Simulation summary

Experiment gives unstrained Si2N2O (Cmc21) a refractive index of 1.74 (at 589 nm, least principal value). Si2N2O (disilicon dinitride oxide) (space group #36) (+2.25% shear, axes [001] and [100]) was studied in DFT-PBEsol, where its lowest q = 0 optical phonon frequency ν_opt (minus sign if imaginary) equals 177.7 cm⁻¹, its one-third of the trace of the high-frequency dielectric tensor equals 3.406 and its static refractive index n(0) averaged over directions equals 1.845.

In experiments on SrP2O6 (P21/c), the volume is 13.76 Å³/atom (diffraction). SrP2O6 (strontium metaphosphate) (space group #162) was studied in PET-MAD-S 1.6 (machine-learned potential), where its mean atomic volume equals 10.9 Å^3/atom.

Sr2MgZn (space group #99) was studied in DFT-PBEsol, where its D(E) averaged from about 0.2 eV below to about 0.2 eV above EF equals 0.814 states/eV per atom, its mean Fermi speed equals 3.794 10⁵ m/s, its VRH shear modulus G equals 10.78 GPa, its Young's modulus E in the Hill approximation equals 27.76 GPa, its C11 equals 34.94 GPa and its C12 equals 12.23 GPa.

SrNiCuGa (space group R3m) was studied in DFT-r2SCAN, where its length of lattice vector a equals 4.193 Å, its unit cell dimension c equals 15.76 Å, its mass per unit volume equals 5.805 g cm⁻³ and its average nearest-neighbor distance equals 2.564 Å.

Within DFT (LDA), Si2ClF5 (space group #107) (remark: doubtful: it relaxed to a cell whose proportions differ from the given one's by over 8%) is found to have a ΔEf of -2.48 eV/atom.

Sc3In4Si2 (space group P-62m) was studied in PET-MAD-S 1.6 (machine-learned potential) (remark: without LO-TO splitting), where its highest phonon wavenumber at q = 0 (without LO–TO splitting) equals 258 cm⁻¹.

Sc2Ru3Pt (space group #166) was studied in DFT-HSE06, where its lowest q = 0 optical phonon frequency ν_opt (minus sign if imaginary) equals 82.09 cm⁻¹.

In4Al2AsSb5 (space group #156) ((0001) biaxial strain, ε = +1%) was studied in r2SCAN+D3(BJ), where its elastic strain energy equals 2.059 meV atom⁻¹ and its half-trace of the in-plane stress tensor (compression negative) equals 1.026 GPa.

PS2 (space group #5) was studied in HSE06+D3(BJ), where its computed direct band gap equals 3.116 eV.

Within DFT-PBEsol, Y3Sc3PtSi2 (space group #189) is found to have a C33 of 114.9 GPa, a C44 of 62.73 GPa, a Poisson's ratio (Voigt–Reuss–Hill average) of 0.308, a longitudinal sound velocity vl (polycrystalline) of 4.956 km/s, a polycrystalline transverse sound velocity of 2.611 km/s and a Debye temperature from elastic wave velocities of 310.3 K.

Ti4Al3 (space group I4/mmm) was studied in MS0, where its D(E) averaged from about 0.2 eV below to about 0.2 eV above EF equals 1.020 states/eV per atom.

Mn2Au3Cu (space group #123) was studied in HSEsol (remark: doubtful: it relaxed to a cell whose proportions differ from the given one's by over 8%), where its mean atomic volume equals 15.8 Å^3/atom.